DFT results

formula	symmetry	system	functional	remark	result	lab value
Mo2GaC MAX phase	P63/mmc	-3.6% biaxial strain in the (11-20) plane	PET-OMat-S (machine-learned potential)	-	V/N 13.0 Å3/atom	-
RbLuS₂	R3̄m	-	revPBE+D3(BJ)	-	effective mass of electrons 0.50 mₑ	-
Zr4CdAlC2	P-6m2	-	DFT (PBE)	-	electronic density of states near the Fermi level (within about 0.2 eV) 0.583 states/eV per atom	-
lead(II) zirconate	Pnma	-	DFT (r2SCAN)	-	mass density 8.133 g/cc; average nearest-neighbor distance ⟨d_NN⟩ 2.194 Å; unit-cell parameter a 5.855 Å; lattice constant b 8.269 Å; lattice parameter c 5.843 Å; min. NN distance for Pb 2.540 Å	PbZrO3 (Pbam): density = 8.3 g/cm³
AlGa2Sb3Te9	-	sheet	DFT (PBE)	-	electronic density of states near the Fermi level (within about 0.2 eV) 0.210 states/eV per atom	-
CuMo₃	R3̄m	-	vdW-DF-cx	-	calculated VBM–CBM gap 0.00 eV	-
ordered In₀.₅Ga₀.₅N	Pmc2₁	+1.5% [010] uniaxial strain	PET-MAD-S 1.6 (machine-learned potential)	without LO-TO splitting	maximum zone-center phonon frequency (no LO-TO splitting) 654 cm^-1	-
Zn₂InSc₃O₈	R3̄m	-	DFT (r2SCAN)	doubtful	hole effective mass (harmonic mean over directions) 1.637 mₑ	-
yttrium sesquioxide	P2₁/m	-	MACE-MPA-0 (machine-learned potential)	-	V/N 14.1 Å3/atom	Y2O3 (Ia-3): volume = 14.87 Å³/atom (diffraction)
VWN₂	R3̄m	at the lattice parameters of ZrWN₂	DFT (PBEsol)	-	electronic density of states near the Fermi level (within about 0.2 eV) 0.928 states/eV per atom; mean magnitude of the group velocity on the Fermi surface 3.147 10⁵ m/s; spin polarisation of the electronic states near the Fermi level 49.08 %	-
ordered PbS₀.₅Se₀.₅	R3̄m	-	DFT (PBEsol)	-	enthalpy of formation -0.55 eV/atom	-
Ga₂InAs₂Sb	Cm	-	DFT (PBE)	-	mean bond length between the In site and its 4 nearest neighbours 2.718 Å	-